orthorhombic HfCuKS$_3$ (Cmcm, #63) by HSE06 -> computed minimum vertical gap between the valence and conduction bands 1.68 eV; vs observed: band gap 1.7 eV (powder, diffuse reflectance)
orthorhombic AlIrSc (Cmcm, #63) by r2SCAN -> formation energy -1.0 eV/atom
tetragonal AlPbI$_5$ (P4/n, #85) by HSE06 -> computed minimum vertical gap between the valence and conduction bands 2.77 eV
monoclinic Ge$_4$Te$_2$SeS (Cm, #8) by rev-vdW-DF2 -> formation energy -0.2 eV/atom
monoclinic Hf$_3$K$_4$Se$_{14}$ (C2/c, #15) by r²SCAN+rVV10 -> cell volume per atom 30 A^3/atom
Sn4P3S (Pm-3m), (210) surface by r2SCAN -> surface energy per unit area 0.5 J/m^2
orthorhombic AuK$_2$P (Cmcm, #63) by r²SCAN+rVV10 -> total magnetic moment per atom 0.0 μB per atom
tetragonal HgCs$_2$S$_2$ (I4/mmm, #139) by HSE06 -> computed E$_{gap}$ 3.1 eV
chalcopyrite GaAgTe$_2$ by r²SCAN+rVV10 -> cell volume per atom 30 A^3/atom; vs observed: volume 29.51 Å³/atom (diffraction)
tetragonal VK$_3$O$_4$ (I$\bar{4}$2m, #121) by r²SCAN+rVV10 (remark: with a line 86% as strong at 299 cm⁻¹) -> position of the strongest Raman peak between 120 and 400 cm⁻¹ 386 cm^-1
orthorhombic KOCN (Ima2, #46) by r2SCAN -> ω$_{max}$(Γ) without LO-TO splitting 2212 cm^-1, position of the strongest Raman peak between 120 and 400 cm⁻¹ 135 cm^-1, Raman efficiency of the most intense line between 120 and 400 cm⁻¹ 53.4 10⁻⁹ per cm and steradian, total Raman scattering efficiency in the 120–400 cm⁻¹ range (excluding LO modes) 221.9 10⁻⁹ per cm and steradian, integrated intensity of the strongest Raman peak between 120 and 400 cm⁻¹ relative to the whole spectrum 16 %
trigonal TlBaGeH (P3m1, #156) by PBEsol -> total magnetic moment per atom 0.0 μB per atom
Pd2AsI2 (R3m) by r²SCAN+rVV10 -> cell volume per atom 24 A^3/atom
orthorhombic CdAc$_2$O$_4$ (Cmce, #64) by r2SCAN -> cell volume per atom 17 A^3/atom
DyRh₃B₂ (dysprosium rhodium boride) (P6/mmm, No. 191) by r2SCAN (remark: 4f moments left out) -> total magnetic moment per atom 0.0 μB per atom
FeGa2S4 (P-3m1) by r2SCAN -> cell volume per atom 21 A^3/atom; vs observed: volume 19.91 Å³/atom (diffraction)
antiperovskite RhMn$_3$N (Pm$\bar{3}$m, #221) by r2SCAN -> current spin polarization 0.0 %, minimum plasma energy ħω_p over all directions 3.30 eV, maximum directional plasma frequency ω$_p$,max 3.30 eV, resistivity–mean free path product 17.4 10⁻¹⁶ Ω m², ρλ along the best axis 17.4 10⁻¹⁶ Ω m², (ρλ)_max (worst axis) 17.4 10⁻¹⁶ Ω m²
orthorhombic Mn$_2$ThB$_6$ (Immm, #71) by r2SCAN -> formation energy -0.6 eV/atom
hexagonal SnCuBiPb$_3$Te$_6$ (P6$_3$, #173) by PBEsol -> cell volume per atom 32 A^3/atom
triclinic GaB$_2$F$_7$ (P1, #1) by an optimally tuned hybrid (PBE-based) -> tuned short-range Hartree–Fock exchange fraction 61.6 %, mean-square spread of the Wannier orbital chosen for optimal tuning 3.52 Å²
orthorhombic ScHgCsSe$_3$ (Cmcm, #63) by r²SCAN+rVV10 -> static k value 24
LuYSc2O6 (Pmn21), temperature: 300 by r2SCAN -> lattice thermal conductivity along the most conductive direction at 300 K (BTE, r2SCAN) 2.61 W/m·K, lowest directional κ$_L$ at 300 K (r2SCAN, phonon BTE) 2.41 W/m·K, max-to-min anisotropy ratio of the phonon thermal conductivity at 300 K from r²SCAN BTE calculations 1.08, isotopically pure average lattice thermal conductivity at 300 K (r2SCAN, BTE) 2.49 W/m·K, mean relative phonon linewidth at 300 K (r2SCAN) 4.3 %, off-diagonal fraction κ$_{OD}$/κ$_L$ at 300 K (BTE, r2SCAN) 24 %
tetragonal OsLaN$_2$ (P4/mmm, #123) by PBEsol -> electrical resistivity due to phonon scattering at 300 K along the least resistive direction 7.33 micro-ohm cm, resistivity anisotropy ρ$_{max}$/ρ$_{min}$ 6.92, phonon-limited electrical resistivity at 77 K from the Ziman formula 1.44 micro-ohm cm, temperature coefficient of resistivity (TCR) due to electron-phonon scattering at 300 K 0.404 % per K, electron momentum relaxation time at 300 K (Drude model) 12.1 fs, PBEsol plasma energy 6.29 eV
tetragonal Al$_2$Os$_2$LaB (P4/mmm, #123) by r2SCAN -> ρ 9.58 g/cm3, ΔE vs. competing phases -33 meV per atom, energy of cohesion 6.18 eV/atom, density of states at the Fermi level 0.31 per eV per atom